Cd3Cl6S8Ti4 (P-3) | HSE06 hybrid DFT | calculated smallest valence-to-conduction band separation at the same k-point 0.75 eV
Cl4Li2Mg (Cmmm) | HSE06 hybrid DFT | calculated smallest valence-to-conduction band separation at the same k-point 7.29 eV
AlLiO8S2 (C2/m) | HSE06 hybrid DFT | calculated smallest valence-to-conduction band separation at the same k-point 8.19 eV
InNa2NpO6 (P21/c) | r2SCAN meta-GGA | calculated smallest valence-to-conduction band separation at the same k-point 1.10 eV
B1 PbS | HSE06 hybrid DFT | calculated smallest valence-to-conduction band separation at the same k-point 0.87 eV | calculated E_gap with SO coupling 0.37 eV; vs measured: smallest direct gap = 0.41 eV (rocksalt, 300 K, direct), band gap = 0.29 eV (at 4.2 K, by infrared absorption spectroscopy, on a natural sample)
scheelite-type NaIO4 (I41/a) | HSE06 hybrid DFT | calculated smallest valence-to-conduction band separation at the same k-point 3.69 eV
KBiS2 (R-3m) | HSE06 hybrid DFT | calculated smallest valence-to-conduction band separation at the same k-point 2.46 eV | calculated E_gap with SO coupling 1.53 eV; vs measured: optical gap = 1.55 eV (at room temperature, by diffuse reflectance, on a powder); KBiS2 (alloy, Fm-3m): band gap = 1.23 eV (diffuse reflectance)
O5V2 (Cc) | r²SCAN+rVV10 | calculated smallest valence-to-conduction band separation at the same k-point 2.04 eV; vs measured: O5V2 (Pmmn): smallest direct gap = 2.3 eV (powder, diffuse reflectance)